Computed values

Calculations on lanthanum oxybromide (#129) with vdW-DF-cx yield an energy of formation of -3.1 eV/atom. Calculations on Cu2O2Sr (#141) with r2SCAN yield an energy of formation of -1.5 eV/atom. Calculations on NaB3O5 (P21/c) with PET-OMATPES (a learned potential that was trained on r²SCAN), at its own relaxed structure and not DFT's yield a volume of 11 Å³/atom. Measurements on NaB3O5 (P21/c) find a volume of 11.12 Å³/atom (diffraction). Calculations on In3Ru (#136) with r²SCAN+D4 yield a theoretical band gap of 0.4 eV. Calculations on LiZnP (F-43m) with PBE0 yield a theoretical least direct gap of 3.16 eV. With HSE06+D3, we obtain for potassium tantalate (#221) (remark: the highest polar mode's) a TO phonon at Γ of 553 cm⁻¹. With r²SCANh, we obtain for α-molybdenum trioxide a highest phonon at Γ with LO-TO splitting of 1089 cm⁻¹. Calculations on matlockite-type barium fluorochloride with SCAN yield an isotropic shear modulus of 22.2 GPa, an isotropic Young's modulus of 58.1 GPa, an isotropic Poisson's ratio of 0.306, an elastic constant C11 of 83.8 GPa, an elastic constant C12 of 29.4 GPa and an elastic constant C13 of 39.3 GPa. In experiments on BaClF (P4/nmm), the C11 is 71.9 GPa (sound velocities), the C12 is 28.2 GPa (sound velocities) and the C13 is 31.9 GPa (sound velocities). With BLYP, we obtain for rock-salt SrO (Fm-3m) a TO phonon at Γ of 184 cm⁻¹. Experiment gives it a zone-centre TO phonon of 229 cm⁻¹. Calculations on Ti2AlC MAX phase (P63/mmc) with rVV10 (remark: the same as without the splitting, since it is a metal in rVV10) yield a highest phonon at Γ with LO-TO splitting of 627 cm⁻¹. With r²SCAN0, we obtain for lanthanum oxytelluride (#139) (based on the r2SCAN crystal structure) a theoretical least direct gap of 4.01 eV. Calculations on AuHf2 (#139) with PBE yield an energy of formation of -0.4 eV/atom. Calculations on alpha-NaFeO2-type BiKSe2 with revPBE yield an energy of formation of -0.8 eV/atom. With AM05, we obtain for diamond cubic tin an isotropic shear modulus of 23.0 GPa, an isotropic Young's modulus of 57.8 GPa, an isotropic Poisson's ratio of 0.257, an elastic constant C11 of 61.3 GPa, an elastic constant C12 of 29.0 GPa and an elastic constant C13 of 29.0 GPa. When it is measured, the C11 is 69 GPa (semiconducting form) and the C12 is 29.3 GPa (gray tin). When Sn (I41/amd) is measured, the shear modulus is 20.8 GPa. When Sn (β (tetragonal), I41/amd) is measured, the Young's modulus is 44 GPa. When Sn (β (white), I41/amd) is measured, the Poisson's ratio is 0.332. Calculations on B2 AgSc with rVV10 yield a volume of 20 Å³/atom. When it is measured, the volume is 19.86 Å³/atom (diffraction). Calculations on BiCdClO2 (#11) (geometry: r2SCAN-rVV10) with mTASK yield a theoretical least direct gap of 4.71 eV.